Simulation summary

We ran PBEsol, quasi-harmonic to first order on SrCaTl14 in P4mm and found that its αL (directional mean, 300 K, PBEsol) is 31.8 ppm/K, its Grüneisen γ (PBEsol, 300 K) is 2.32 and its PBEsol temperature derivative of pressure at constant volume at 300 K is 3.41 MPa/K.
Experiment gives NbFeSb (F-43m) a linear thermal expansion coefficient of 8 10⁻⁶/K (powder, 300 to 1073 K, high-temperature XRD in He). When NbFeSb in F-43m is calculated with PBEsol, quasi-harmonic to first order, the αL (directional mean, 300 K, PBEsol) is 6.7 ppm/K, the average linear thermal expansion coefficient from 300 to 1000 K calculated with PBEsol is 7.1 ppm/K and the Grüneisen γ (PBEsol, 300 K) is 1.63.
When Li2BiSe2Br in R3m is calculated with PBEsol, quasi-harmonic to first order, the αL (directional mean, 300 K, PBEsol) is 19.0 ppm/K, the Grüneisen γ (PBEsol, 300 K) is 1.06 and the PBEsol temperature derivative of pressure at constant volume at 300 K is 1.66 MPa/K.
When LuCoC2 in #38 is calculated with PBEsol, quasi-harmonic to first order, the αL (directional mean, 300 K, PBEsol) is 7.2 ppm/K, the average linear thermal expansion coefficient from 300 to 1000 K calculated with PBEsol is 8.5 ppm/K, the Grüneisen γ (PBEsol, 300 K) is 1.35 and the PBEsol temperature derivative of pressure at constant volume at 300 K is 3.76 MPa/K.
Experiment gives ZnSe (F-43m) a linear thermal expansion coefficient of 7 10⁻⁶/K (cubic) and a Grüneisen parameter of 0.75 (high-temperature value, thermal expansion). We ran PBEsol, quasi-harmonic to first order on sphalerite zinc monoselenide and found that its αL (directional mean, 300 K, PBEsol) is 7.4 ppm/K, its average linear thermal expansion coefficient from 300 to 1000 K calculated with PBEsol is 8.0 ppm/K and its Grüneisen γ (PBEsol, 300 K) is 0.82.
We ran PBEsol, quasi-harmonic to first order on LiAg in #62 and found that its αL (directional mean, 300 K, PBEsol) is 24.7 ppm/K and its Grüneisen γ (PBEsol, 300 K) is 1.45.
When HfTi4Ta in #191 is calculated with PBEsol, quasi-harmonic to first order, the αL (directional mean, 300 K, PBEsol) is 7.6 ppm/K, the average linear thermal expansion coefficient from 300 to 1000 K calculated with PBEsol is 8.1 ppm/K and the Grüneisen γ (PBEsol, 300 K) is 1.30.
When hexagonal antiperovskite Ba3BiN is calculated with PBEsol, quasi-harmonic to first order, the αL (directional mean, 300 K, PBEsol) is 17.8 ppm/K, the Grüneisen γ (PBEsol, 300 K) is 1.22 and the PBEsol temperature derivative of pressure at constant volume at 300 K is 1.48 MPa/K.
When Yb2NiAg2Zn4 in #8 is calculated with PBEsol, quasi-harmonic to first order, the αL (directional mean, 300 K, PBEsol) is 18.3 ppm/K, the Grüneisen γ (PBEsol, 300 K) is 1.94 and the PBEsol temperature derivative of pressure at constant volume at 300 K is 4.76 MPa/K.
When BaSi8 in R-3m is calculated with PBEsol, quasi-harmonic to first order, the αL (directional mean, 300 K, PBEsol) is 4.1 ppm/K, the average linear thermal expansion coefficient from 300 to 1000 K calculated with PBEsol is 4.9 ppm/K, the Grüneisen γ (PBEsol, 300 K) is 0.57 and the PBEsol temperature derivative of pressure at constant volume at 300 K is 0.91 MPa/K.
We ran PBEsol, quasi-harmonic to first order on Fe4AlB4 in #71 and found that its αL (directional mean, 300 K, PBEsol) is 6.3 ppm/K, its average linear thermal expansion coefficient from 300 to 1000 K calculated with PBEsol is 7.9 ppm/K, its Grüneisen γ (PBEsol, 300 K) is 1.23 and its PBEsol temperature derivative of pressure at constant volume at 300 K is 4.52 MPa/K.
When SmPaC2 in #166 is calculated with PBEsol, quasi-harmonic to first order, the αL (directional mean, 300 K, PBEsol) is 6.8 ppm/K, the average linear thermal expansion coefficient from 300 to 1000 K calculated with PBEsol is 7.2 ppm/K, the Grüneisen γ (PBEsol, 300 K) is 1.37 and the PBEsol temperature derivative of pressure at constant volume at 300 K is 3.01 MPa/K.
When La7Sn2Sb5 in I4/mmm is calculated with PBEsol, quasi-harmonic to first order, the αL (directional mean, 300 K, PBEsol) is 9.2 ppm/K, the average linear thermal expansion coefficient from 300 to 1000 K calculated with PBEsol is 9.5 ppm/K, the Grüneisen γ (PBEsol, 300 K) is 1.23 and the PBEsol temperature derivative of pressure at constant volume at 300 K is 1.50 MPa/K.
When C15 HoAl2 is calculated with PBEsol, quasi-harmonic to first order, the αL (directional mean, 300 K, PBEsol) is 11.3 ppm/K, the average linear thermal expansion coefficient from 300 to 1000 K calculated with PBEsol is 12.1 ppm/K and the Grüneisen γ (PBEsol, 300 K) is 1.46.
When TmHg in #221 is calculated with PBEsol, quasi-harmonic to first order, the αL (directional mean, 300 K, PBEsol) is 12.8 ppm/K, the average linear thermal expansion coefficient from 300 to 1000 K calculated with PBEsol is 12.7 ppm/K and the Grüneisen γ (PBEsol, 300 K) is 1.70.
We ran PBEsol, quasi-harmonic to first order on PaAs2 in #129 and found that its αL (directional mean, 300 K, PBEsol) is 9.3 ppm/K, its average linear thermal expansion coefficient from 300 to 1000 K calculated with PBEsol is 9.8 ppm/K and its Grüneisen γ (PBEsol, 300 K) is 1.69.
When TiP-type zirconium monoarsenide is calculated with PBEsol, quasi-harmonic to first order, the αL (directional mean, 300 K, PBEsol) is 8.0 ppm/K, the average linear thermal expansion coefficient from 300 to 1000 K calculated with PBEsol is 8.5 ppm/K and the Grüneisen γ (PBEsol, 300 K) is 1.55.
As measured, Ti2SnC (P63/mmc) has a linear thermal expansion coefficient of 10 10⁻⁶/K (211 MAX phase, polycrystal, dilatometry). We ran PBEsol, quasi-harmonic to first order on titanium tin carbide MAX phase and found that its αL (directional mean, 300 K, PBEsol) is 7.9 ppm/K, its average linear thermal expansion coefficient from 300 to 1000 K calculated with PBEsol is 9.0 ppm/K, its Grüneisen γ (PBEsol, 300 K) is 1.45 and its PBEsol temperature derivative of pressure at constant volume at 300 K is 3.38 MPa/K.